{"formula": "ScZrTc", "sg": "P4/nmm", "xc": "r2SCAN+rVV10", "computed band gap [eV]": 0.0}
{"formula": "Rb2Se", "sg": "Pnma", "xc": "DFT-HSE06", "computed band gap [eV]": 2.6}
{"formula": "TaB2PO8", "sg": "R3", "xc": "DFT-r2SCAN", "computed band gap [eV]": 5.5}
{"formula": "In3PO4", "sg": "P6_3", "xc": "DFT-HSE06", "computed band gap [eV]": 0.9}
{"formula": "WSeBr4", "sg": "I4", "xc": "DD-r2SCANH with spin-orbit coupling", "computed band gap [eV]": 2.5}
{"formula": "NaInSi2O6 clinopyroxene", "xc": "DFT-HSE06", "computed band gap [eV]": 5.7}
{"formula": "Ba3Mn2Cd4Sb6", "sg": "C2/m", "xc": "DFT-HSE06", "computed band gap [eV]": 0.9}
{"formula": "copper(I) thiocyanate", "sg": "P6_3mc", "xc": "DD-r2SCANH with spin-orbit coupling", "computed band gap [eV]": 3.8, "experiment": "band gap = 3.6 eV"}
{"formula": "KSnP", "sg": "R3m", "xc": "DFT-HSE06", "computed band gap [eV]": 1.4}
{"formula": "KNaBe2F6", "sg": "P1", "xc": "DFT-HSE06", "computed band gap [eV]": 9.1}
{"formula": "titanium oxysulfate", "sg": "Pnma", "xc": "DFT-HSE06", "computed band gap [eV]": 4.9}
{"formula": "RbWOCl5", "sg": "P1", "xc": "DD-r2SCANH with spin-orbit coupling", "computed band gap [eV]": 3.6}
{"formula": "KH4ClF4", "sg": "P2", "xc": "r2SCAN+rVV10", "computed band gap [eV]": 6.5}
{"formula": "YAsS", "sg": "C2/m", "xc": "DFT-r2SCAN", "computed band gap [eV]": 0.0}
{"formula": "CaZrN2", "sg": "R-3m", "xc": "DFT-HSE06", "computed band gap [eV]": 1.4}
{"formula": "cadmium hydroxide", "sg": "P2_1", "xc": "DFT-HSE06", "computed band gap [eV]": 3.4, "experiment": "Cd(OH)2 (P-3m1): band gap = 4.45 eV (nanostructure, 40 nm, optical absorption)"}
{"formula": "CdSb2S3I2", "sg": "C2/m", "xc": "DFT-HSE06", "computed band gap [eV]": 1.8}
{"formula": "Hg3ZrTe2Br6", "sg": "R-3m", "xc": "DFT-HSE06", "computed band gap [eV]": 3.3}
{"formula": "potassium bicarbonate", "sg": "P1", "xc": "DFT-HSE06", "computed band gap [eV]": 7.0}
{"formula": "LiAg3Br4", "sg": "Pm-3m", "xc": "an optimally tuned hybrid with spin-orbit coupling", "computed band gap [eV]": 3.2}
{"formula": "GdMn2B6", "sg": "Immm", "xc": "DFT-r2SCAN", "computed band gap [eV]": 0.0}
{"formula": "chromium(II) selenide", "sg": "P4_2/mmc", "xc": "DFT-HSE06", "computed band gap [eV]": 1.6}
{"formula": "SiAsBr", "sg": "P2_1/m", "xc": "rev-vdW-DF2", "computed band gap [eV]": 0.6}
{"formula": "Ba3Sr2Ge3", "sg": "Ima2", "xc": "DFT-r2SCAN", "computed band gap [eV]": 0.0}
{"formula": "Li2CdSiTe4", "sg": "I-4", "xc": "DFT-r2SCAN", "computed band gap [eV]": 2.0}
{"formula": "tantalum dioxyfluoride", "sg": "P4/mmm", "xc": "DFT-HSE06", "computed band gap [eV]": 3.1, "experiment": "TaO2F (perovskite-type with empty A site, Pm-3m): band gap = 4.1 eV (powder, diffuse reflectance)"}
{"formula": "Ba2SnSi2O8", "sg": "P4bm", "xc": "GW (G0W0@r2SCAN)", "computed band gap [eV]": 5.6}
{"formula": "Bi4Re2O13", "sg": "P1", "xc": "r2SCAN+rVV10", "computed band gap [eV]": 1.8}
{"formula": "RhBO3", "sg": "P6322", "xc": "GW (G0W0@r2SCAN)", "computed band gap [eV]": 2.5}
{"formula": "FeSbSe", "sg": "P2_1/c", "xc": "DFT-HSE06", "computed band gap [eV]": 1.2}
{"formula": "GeS", "sg": "Cmcm", "xc": "DFT-HSE06", "computed band gap [eV]": 0.8, "experiment": "GeS (Pnma): band gap = 1.6 eV"}
{"formula": "TaOI2", "sg": "C2/m", "xc": "rev-vdW-DF2", "computed band gap [eV]": 0.8}